{"formula": "Ga4SeS3", "sg": "Pm", "xc": "PBEsol", "energy of formation [eV/atom]": -0.56}
{"formula": "tetragonal Cs₂AgSbI₆", "sg": "P4/mmm", "case": "under biaxial strain of +1.2% in the (100) plane", "xc": "PBEsol", "remark": "doubtful", "energy relative to the unstrained cell [meV/atom]": 1.465}
{"formula": "rhombohedral Pb₂SnHfO₆", "sg": "R3m", "xc": "PBE0", "calculated band gap [eV]": 5.15}
{"formula": "trigonal TiMo₃Se₃Te₅", "sg": "P3m1", "case": "under biaxial strain of +1.5% in the (0001) plane", "xc": "rev-vdW-DF2", "strain normal to the (0001) plane [%]": -0.839}
{"formula": "monoclinic In₆P₅Sb", "sg": "Cm", "case": "ε_[100] = +0.5%, uniaxial", "xc": "PBEsol", "lattice constant a [Å]": 18.53, "lattice constant b [Å]": 4.218, "lattice constant c [Å]": 8.466, "density [g/cm³]": 4.980, "mean distance to the nearest neighbour [Å]": 2.566, "shortest distance from P to its first shell of neighbours [Å]": 2.539}
{"formula": "orthorhombic InGaPSb", "sg": "Pmm2", "case": "under biaxial strain of +1% in the (001) plane", "xc": "r2SCAN", "energy relative to the unstrained cell [meV/atom]": 1.476, "mean in-plane stress, positive in tension [GPa]": 0.908}
{"formula": "monoclinic CoNiGeSi", "sg": "P2₁", "case": "under biaxial strain of -0.5% in the (100) plane", "xc": "PBE", "calculated band gap [eV]": 0.00}
{"formula": "W2C", "sg": "P-31m", "case": "+3% biaxial strain in the (0001) plane, other dimensions held", "xc": "PET-OMAD-S (machine-learned potential)", "energy relative to the unstrained cell [meV/atom]": 43.54, "mean in-plane stress, positive in tension [GPa]": 17.59}
{"formula": "PbAl2TiO6", "sg": "I-42m", "case": "at 15 GPa", "xc": "PBE", "volume [Å³/atom]": 9.6}
{"formula": "tetragonal ScInN₂", "sg": "P4/mmm", "xc": "PBE", "mean electron mass [m_e]": 0.09}
{"formula": "monoclinic FeCoB₂", "sg": "P2₁/m", "xc": "PBE", "net moment [μB/atom]": 0.25}
{"formula": "MgZnSe2", "sg": "P3m1", "xc": "PBEsol", "density [g/cm³]": 4.236, "mean distance to the nearest neighbour [Å]": 2.481, "lattice constant a [Å]": 4.084, "lattice constant c [Å]": 20.16, "mean distance from the Se site to its 4 nearest neighbours [Å]": 2.508}
{"formula": "simple hexagonal Sn", "xc": "PBEsol", "volume [Å³/atom]": 26.9, "lab value": "Sn (I41/amd): volume 27.06 Å³/atom (298 K, diffraction)"}
{"formula": "tetragonal PbZnSSe", "sg": "P4/mmm", "xc": "PET-OMat-S (machine-learned potential)", "bulk modulus [GPa]": 55}
{"formula": "rhombohedral KBe₂BO₃H₂", "sg": "R32", "xc": "PBE", "hole mass (harmonic mean over directions) [m_e]": 2.232}
{"formula": "trigonal GaAl₂N₃", "sg": "P3m1", "case": "sheared by +4.5% between the [112̄0] and [11̄00] axes", "xc": "PBEsol+D3", "remark": "doubtful", "hole mass (harmonic mean over directions) [m_e]": 0.572}
{"formula": "monoclinic HfTiF₈", "sg": "P2", "xc": "PET-MAD-S 1.6+D3(BJ) (machine-learned potential)", "bulk modulus [GPa]": 15}
{"formula": "rhombohedral CoRuCu₄", "sg": "R3̄m", "xc": "PBEsol", "energy of formation [eV/atom]": 0.86}
{"formula": "hexagonal Fe₃TlSe₃", "sg": "P6₃/m", "case": "collinear AFM, moments changing sign from one (0001) plane to the next", "xc": "optB86b-vdW", "net moment [μB/atom]": 0.00}
{"formula": "InI", "case": "nanosheet, +1.6% in-plane biaxial strain", "xc": "PBEsol", "mean distance to the nearest neighbour [Å]": 3.150, "height between the outermost atoms [Å]": 3.386, "shortest distance from In to its first shell of neighbours [Å]": 3.150, "longest distance from In to its first shell of neighbours [Å]": 3.433}
{"formula": "W3MoS2Se6", "sg": "P3m1", "case": "+0.8% biaxial strain in the (0001) plane", "xc": "PBE+D3(BJ)", "hole mass (harmonic mean over directions) [m_e]": 1.038, "energy relative to the unstrained cell [meV/atom]": 1.745, "mean in-plane stress, positive in tension [GPa]": 1.908}
{"formula": "cubic NbWMo₂", "sg": "Fm3̄m", "xc": "LDA", "density of states within about 0.2 eV of the Fermi level [states/eV per atom]": 0.471, "mean Fermi velocity [10⁵ m/s]": 7.023}
{"formula": "rhombohedral La₂Au₄AgIn", "sg": "R3̄m", "xc": "MACE-MPA-0 (machine-learned potential)", "remark": "doubtful: it relaxed to a cell whose proportions differ from the given one's by over 8%", "elastic constant C44 [GPa]": 4.41}
{"formula": "orthorhombic CdHg₂Zn₂Te₅", "sg": "Imm2", "case": "ε_[100] = +0.75%, uniaxial", "xc": "r2SCAN", "volume [Å³/atom]": 32.7}